DFT results

compound	space group	case	method	result	experimental value
MgGeO3	C2/m	-	DFT (PBEsol)	volume 10.9 Å³/atom	MgGeO3 (C2/c): volume = 10.88 Å³/atom (293 K, diffraction)
tetragonal MgCdSi₂As₄	I4̄, tetragonal	Te_{As} center, 1/20 substitution	PET-MAD-S 1.6 (machine-learned potential)	substitution energy 0.42 eV	-